formula  space group  case  measured  theory  remark  result
GaAlP₂  Pmn2₁, No. 31  under biaxial strain of +3% in the (001) plane  -  DFT-PBEsol  doubtful  static dielectric constant κ 12.0
Y₂HfZrO₇  Cm, No. 8  -  -  DFT-PBE  -  effective mass of electrons 0.50 m0
Zr2TiGeO8  Cm  -3.6% biaxial strain in the (010) plane  -  rigid-ion Morse (force field)  doubtful: it relaxed to a cell whose proportions differ from the given one's by over 8%  strain energy Es 52.96 meV/atom; direction-averaged in-plane stress σip (positive for tension) -19.91 GPa
cubic calcium titanium oxide  -  -  CaTiO3 (orthorhombic perovskite, Pnma): formation enthalpy -1660.6 kJ/mol (298 K)  SevenNet-l3i5+D3(BJ) (machine-learned potential)  -  enthalpy of formation -3.17 eV/atom
Zn₂SSe  R3m, No. 160  -  -  HSE06@PBE  -  calculated energy gap 2.58 eV
SnBi₂Te₄  -  nanosheet, keeping the GeBi₂Te₄ lattice  -  HSE06@PBE  -  calculated minimum direct energy gap 1.165 eV
ErSc  P6̄m2, No. 187  -  -  DFT-PBEsol  -  magnetic moment 0.95 Bohr magnetons per atom
zinc-blende GaP  F-43m  -  highest zone-centre phonon 366 cm⁻¹ (300 K, infrared reflectivity)  DFT-r2SCAN  without LO-TO splitting  top zone-centre optical mode 362 1/cm
NaLiAl₂O₄  C2/m, No. 12  under +3.6% shear between [001] and [010]  -  SevenNet-l3i5+D3(BJ) (machine-learned potential)  -  strain energy Es 4.347 meV/atom; shearing stress (τ) 4.389 GPa
Sn₂Si₂CGe₃  Amm2, No. 38  +1.5% [010] uniaxial strain  -  DFT-PBEsol  -  volume per atom 21.4 Å3/atom
Tl2Ga2SeTe3  Fmm2  +2% biaxial strain in the (100) plane  -  DFT-HSE06  -  calculated energy gap 0.79 eV
calcium iridate (CaIrO₃)  Cmcm, No. 63  at 12 gigapascals  CaIrO3 (Cmcm) at ambient pressure: saturation moment per atom 0.008 μB (polycrystal, 5 K, SQUID magnetometry)  DFT-PBE  doubtful  magnetic moment 0.09 Bohr magnetons per atom
Hg3SSeTe  Imm2  on the lattice of Cd3SSeTe  -  DFT-r2SCAN  -  calculated energy gap 0.00 eV
Cd₃SSeTe  P3m1, No. 156  -  -  SevenNet-0 (machine-learned potential)  without LO-TO splitting  top zone-centre optical mode 245 1/cm
La₂YLuO₆  P3m1, No. 156  at 6 gigapascals  -  DFT-PBE  -  volume per atom 14.2 Å3/atom
Hf₄C₃N  Cmmm, No. 65  -  -  DFT-PBEsol  -  a 6.477 Å; cell length b 9.156 Å; c-axis length 3.238 Å; mass density 13.21 g/cm^3; average nearest-neighbor distance ⟨dNN⟩ 2.286 Å; d_min(Hf–first shell) 2.282 Å